{"formula": "Ti4CrN5", "sg": "R-3m", "xc": "r2SCAN meta-GGA", "V/N [Å3/atom]": 9.4}
{"formula": "α-carbon tetrafluoride", "sg": "#15", "experiment": "volume 13.32 Å³/atom (diffraction)", "xc": "MACE-MPA-0+D3(BJ) (machine-learned potential)", "V/N [Å3/atom]": 15.2}
{"formula": "PdO2F5", "sg": "#1", "case": "at 1 GPa", "xc": "rev-vdW-DF2", "V/N [Å3/atom]": 12.2}
{"formula": "Pt2In", "sg": "#194", "case": "+2% biaxial strain in the (0001) plane", "xc": "r2SCAN meta-GGA", "V/N [Å3/atom]": 17.4}